Computed values

Crystal	Symmetry	Case	measured	Method	Remark	Result
Ne	Fm-3m	-	Ne (Fm-3m): band gap 21.58 eV (at an unstated temperature, by optical transmission, on a film)	MS-PBEl	-	computed bandgap energy 12.89 eV
NdNiBi	F-43m	-	-	HISS	-	total magnetic moment per atom 1.06 μ_B/atom
Nb6AlGa	P-4m2	-	-	SevenNet-0 (machine-learned potential)	-	isotropic shear modulus μ (Hill approximation) 46.86 GPa; Hill Young's modulus EH 128.3 GPa; c11 240.2 GPa; c12 125.4 GPa; c13 126.6 GPa; c33 238.7 GPa
Ca4Sb2S	I-42d	-0.5% equibiaxial strain in (001)	-	hybrid DFT (HSE06)	-	computed bandgap energy 1.69 eV
TiPt8	I4/mmm	-0.5% [001] uniaxial strain	-	EAM (force field)	-	energy difference ΔE with respect to the unstrained lattice 0.127 meV per atom; uniaxial tensile stress (negative in compression) -0.561 GPa
Ag4Ni5	I4/mmm	-	-	DFT (r2SCAN)	-	total magnetic moment per atom 0.35 μ_B/atom
Ge4SnSTe4	R-3m	at 0.5 GPa	-	DFT (r2SCAN)	-	volume 25.9 Å³/atom
Sc5Co4Cu	P4/mmm	-	-	DFT (LDA)	-	density of electronic states g(E) within roughly 0.2 eV on either side of the Fermi level 0.532 states/eV per atom
RbNbBr3	P63/mmc	-	-	DFT (r2SCAN)	-	ρ 4.601 g/cm3; average nearest-neighbor distance 2.876 angstrom; length of lattice vector a 8.090 angstrom; c lattice constant 5.324 angstrom; avg. NN distance at the Nb site (6 neighbors) 2.713 angstrom
PbAg2GeS3Se	P21	-	-	hybrid DFT (HSE06)	-	formation energy from the elements -0.36 eV atom⁻¹
Ca3Mg6BiSb2As3	P31m	-	-	TPSS	-	effective mass of electrons 0.34 mₑ
r-BN	-	-	-	GFN1-xTB (tight binding)	-	effective mass of electrons 1.10 mₑ
CaFeOTe	P21/m	-2% equibiaxial strain in (001)	-	hybrid DFT (HSE06)	-	computed bandgap energy 2.50 eV
Co5CuIn6	Cmmm	-	-	hybrid DFT (HSE06)	-	computed bandgap energy 0.00 eV
Cu2MgSiSSe3	Cm	-	-	LMBJ	-	computed bandgap energy 1.76 eV
EuMg5	P6/mmm	-	-	LDA+U	-	total magnetic moment per atom 1.21 μ_B/atom
Zr2Pt2GaBi	I-42d	+1% equibiaxial strain in (110)	-	DFT (r2SCAN)	-	hole effective mass (harmonic mean over directions) 0.424 mₑ; energy difference ΔE with respect to the unstrained lattice 2.997 meV per atom; mean in-plane stress σ∥ (positive = tensile) 2.204 GPa
Cu4P2BrCl	I-4	-	-	PBEsol+D3(BJ)	-	density of electronic states g(E) within roughly 0.2 eV on either side of the Fermi level 0.426 states/eV per atom
Na5PO4Te	P4/nmm	-	-	MACE-MPA-0 (machine-learned potential)	-	volume 19.3 Å³/atom
Rb2ZnGeSe4	P4/nbm	-	-	DFT (PBEsol)	-	volume 27.3 Å³/atom
Nb2TaSiGe5	C2	+2.4% equibiaxial strain in (001)	-	DFT (PBEsol)	-	volume 16.2 Å³/atom
CdZnO2	Pmmm	at 8 GPa	-	HSE06+D3	-	ρ 8.006 g/cm3; average nearest-neighbor distance 2.149 angstrom; avg. NN distance at the Zn site (4 neighbors) 2.110 angstrom
InAl3B2N6	P3m1	at 10 GPa	-	GW (G0W0@PBE)	-	computed bandgap energy 2.17 eV
Na2Li2SrP2	R-3m	-	-	rSCAN	doubtful: it includes the strain energy of another functional's geometry	formation energy from the elements -0.82 eV atom⁻¹